First-principles data

DFT (PBEsol) gives orthorhombic SrZn<sub>2</sub>AlSi (Imm2) a resistivity ρ at 300 K of 13.2 μΩ-cm. HISS gives tetragonal BaZnIn<sub>3</sub> (I4mm) a D(E) averaged from about 0.2 eV below to about 0.2 eV above E<sub>F</sub> of 0.259 states/eV per atom. DFT (PBEsol) gives tetragonal ordered Mg<sub>0.5</sub>Zn<sub>0.5</sub>La (P4/mmm) a formation energy from the elements of -0.19 eV per atom. sX-LDA gives orthorhombic Ga<sub>3</sub>PAsSb (Imm2) (lattice fixed to that of Al<sub>3</sub>PAsSb) a calculated minimum direct energy gap of 0.639 eV. DFT (r2SCAN) predicts that triclinic ordered InPSTe<sub>2.5</sub>Se<sub>0.5</sub> (P1) (uniaxial strain ε = +0.5% along [010]) has a ΔE vs. the undeformed cell of 0.069 meV atom⁻¹ and a σ<sub>uniaxial</sub> (tensile > 0) of 0.130 GPa. DFT (r2SCAN) predicts that rhombohedral LiLu<sub>2</sub>NbO<sub>6</sub> (R3) (lattice fixed to that of LiSc<sub>2</sub>NbO<sub>6</sub>) has a minimum optical phonon frequency ω<sub>min</sub> at the Γ point (imaginary modes negative) of 120.6 cm⁻¹, a mean electronic dielectric constant ε<sub>∞</sub> of 4.228, an orientationally averaged refractive index in the long-wavelength limit of 2.056 and a n<sub>e</sub> − n<sub>o</sub> of -0.044. DFT (r2SCAN) gives tetragonal Sr<sub>2</sub>OPo (P4/nmm) a minimum optical phonon frequency ω<sub>min</sub> at the Γ point (imaginary modes negative) of 40.45 cm⁻¹, a mean electronic dielectric constant ε<sub>∞</sub> of 5.282 and an orientationally averaged refractive index in the long-wavelength limit of 2.298. DFT (r2SCAN) gives tetragonal ZrRh<sub>2</sub>Au (P4/mmm) (lattice fixed to that of ZrRh<sub>2</sub>Cu) a mean NN distance of 2.718 Å and an average of the 12 shortest interatomic distances from the Au site of 2.757 Å. DFT (PBEsol) gives tetragonal ordered In<sub>0.2</sub>Ga<sub>0.8</sub>N (I-4m2) a minimum optical phonon frequency ω<sub>min</sub> at the Γ point (imaginary modes negative) of 96.05 cm⁻¹. BEEF-vdW gives Pb4Se3S (Cm) a calculated E<sub>g</sub> of 0.93 eV. SOGGA predicts that Zr2TiAu (P4/mmm) has a D(E) averaged from about 0.2 eV below to about 0.2 eV above E<sub>F</sub> of 0.874 states/eV per atom and an average band velocity magnitude at E<sub>F</sub> of 2.563 10⁵ m/s. rVV10 predicts that monoclinic TiSnS<sub>3</sub>Se (Pm) (at 2 GPa) (remark: without LO-TO splitting) has a maximum zone-center phonon frequency (no LO-TO splitting) of 323 cm⁻¹. AM05 gives monoclinic Pd<sub>5</sub>Ge (C2/m) (lattice fixed to that of Ni<sub>5</sub>Ge) a D(E) averaged from about 0.2 eV below to about 0.2 eV above E<sub>F</sub> of 0.586 states/eV per atom. DFT (r2SCAN) gives tetragonal BSi<sub>2</sub>P (I-42d) (uniaxial strain ε = -1.2% along [100]) a volume per atom of 15.1 Å³ per atom. DFT (PBEsol) gives monoclinic Ba<sub>2</sub>Cd (C2/m) a volume per atom of 43.5 Å³ per atom. Experiment gives Ba2Cd (I4/mmm) a volume of 46.23 Å³/atom (diffraction). r2SCAN+SOC gives CaMgPb (P4/nmm) (at 2 GPa) a D(E) averaged from about 0.2 eV below to about 0.2 eV above E<sub>F</sub> of 0.148 states/eV per atom. hybrid DFT (HSE06) gives hexagonal LuAuSi (P6<sub>3</sub>/mmc) (remark: doubtful) a D(E) averaged from about 0.2 eV below to about 0.2 eV above E<sub>F</sub> of 0.332 states/eV per atom. MACE-MPA-0 (machine-learned potential) predicts that rhombohedral YAgOSe (R-3m) has a minimum optical phonon frequency ω<sub>min</sub> at the Γ point (imaginary modes negative) of 67.63 cm⁻¹. SevenNet-0 (machine-learned potential) predicts that TaSe2F (Imma) has a G<sub>Hill</sub> of 31.91 GPa, an isotropic Young's modulus in the Voigt–Reuss–Hill (VRH) scheme of 81.69 GPa, a Poisson's ratio ν<sub>H</sub> in the Hill approximation of 0.280, a longitudinal wave velocity of the polycrystalline aggregate of 4.299 km s⁻¹, a polycrystalline transverse sound velocity of 2.376 km s⁻¹ and a θ<sub>D</sub> from elastic constants of 265.1 K. DFT (r2SCAN) gives rhombohedral CdSnAsSb (R3m) (+4.5% [0001] uniaxial strain, lateral dimensions fixed) (remark: without LO-TO splitting) a maximum zone-center phonon frequency (no LO-TO splitting) of 216 cm⁻¹. WC gives MgZr2Rh (P4mm) (+1% uniaxial strain along [110]) a calculated E<sub>g</sub> of 0.00 eV. rMS-RPBEl gives monoclinic NiPdZn<sub>10</sub> (C2/m) a D(E) averaged from about 0.4 eV below to about 0.4 eV above E<sub>F</sub> of 0.258 states/eV per atom. hybrid DFT (HSE06) predicts that cubic Rb<sub>2</sub>PdH<sub>6</sub> (Fm-3m) (uniaxial strain ε = +1.6% along [110]) has a calculated E<sub>g</sub> of 4.50 eV. hybrid DFT (HSE06) gives MgZn2S3 (P3m1) (at 0.5 GPa) a calculated minimum direct energy gap of 3.595 eV.